Zr4Hg [C2/m] / r2SCAN meta-GGA / atomic volume: 22.7 Å^3/atom
C10H6O2 [P-1] / HSE06+D3 / atomic volume: 10.2 Å^3/atom
Sr3Mg2Ag2Bi4 [P-3m1], (0001) plane strained biaxially by -2.4% / PET-OMat-S (machine-learned potential) / atomic volume: 31.1 Å^3/atom
strontium nitride iodide [R-3m] / DFT (PBEsol) / atomic volume: 26.0 Å^3/atom [measured: volume = 26.83 Å³/atom (diffraction)]
Bi2AsSeCl [I-4m2], at 0.5 GPa / DFT (PBEsol) / atomic volume: 26.7 Å^3/atom
zinc-blende titanium carbide / r2SCAN meta-GGA / atomic volume: 13.2 Å^3/atom [measured: TiC (Fm-3m): volume = 10.13 Å³/atom (diffraction)]
Hf2TiNi4Ge4 [Immm] / r2SCAN meta-GGA / atomic volume: 14.4 Å^3/atom
CoReAs2 [P63/mmc] / HSE12s (remark: doubtful: it relaxed to a cell whose proportions differ from the given one's by over 8%) / atomic volume: 14.3 Å^3/atom
hexagonal cadmium sulfide, -0.5% uniaxial deformation along [1-100] / DFT (PBEsol) / atomic volume: 24.8 Å^3/atom [measured: unstrained CdS (P63mc): volume = 25.12 Å³/atom (diffraction)]
SrCaW2O8 [I-4] / PET-MAD-S 1.6 (machine-learned potential) / atomic volume: 13.8 Å^3/atom
RbSc5Te8 [C2/m], -2% uniaxial deformation along [100] / r2SCAN meta-GGA / atomic volume: 31.9 Å^3/atom
BaLa2Ir [R-3m] / DFT (PBEsol) / atomic volume: 38.4 Å^3/atom
hcp argon [P63/mmc], at 2 gigapascals / r2SCAN+rVV10 / atomic volume: 28.0 Å^3/atom
Ba2RuHgN [P4/mmm] / DFT-LDA / atomic volume: 24.0 Å^3/atom
MnCoAl4O8 [F-43m] / PET-OMat-S (machine-learned potential) (remark: not the ground state) / atomic volume: 10.0 Å^3/atom
Hf2Zr6ON [Fm-3m], -0.5% uniaxial deformation along [110] / DFT (PBEsol) / atomic volume: 18.1 Å^3/atom
KFeO3 [Pm-3m] / r2SCAN meta-GGA / atomic volume: 11.0 Å^3/atom
C5FeS5 [C2/c] / DFT-LDA / atomic volume: 20.0 Å^3/atom
ordered HgSe0.2Te0.8 [I-4m2] / Stillinger-Weber (force field) / atomic volume: 32.5 Å^3/atom
SnGeAs2 [I-42d] / r2SCAN meta-GGA (remark: doubtful: it relaxed to a cell whose proportions differ from the given one's by over 8%) / atomic volume: 25.6 Å^3/atom
Pd3Al [Cmmm] / DFT (PBEsol) / atomic volume: 14.3 Å^3/atom
RuCo4Ni3 [C2/m] / SevenNet-l3i5 (machine-learned potential) / atomic volume: 11.1 Å^3/atom
Hf2N2O [C2/m] / DFT (PBEsol) / atomic volume: 11.6 Å^3/atom
Au2InSn [P4/mmm] / HSE12s / atomic volume: 21.3 Å^3/atom
SnSi4C [P3m1] / r2SCAN+rVV10 / atomic volume: 18.1 Å^3/atom
Ca2CdPBi [Cmc21], -1.5% uniaxial deformation along [100] / HSE06 hybrid DFT / atomic volume: 27.0 Å^3/atom
TaRu [P4/mmm], -1.5% uniaxial deformation along [001] / PET-OMat-S (machine-learned potential) / atomic volume: 15.9 Å^3/atom [measured: unstrained TaRu (P4/mmm): volume = 15.96 Å³/atom (diffraction)]
Sc2ZrIn [P4/mmm] / WC / atomic volume: 22.4 Å^3/atom
BaSrZn2Sn2 [P-3m1] / MACE-MPA-0 (machine-learned potential) / atomic volume: 30.1 Å^3/atom
Co4PtFe [Pmm2] / BEEF-vdW / atomic volume: 12.1 Å^3/atom
Ru3Pt5 [Cmmm] / PET-OMat-S (machine-learned potential) / atomic volume: 14.9 Å^3/atom
K2TlPO4 [Imm2] / r2SCAN meta-GGA / atomic volume: 17.2 Å^3/atom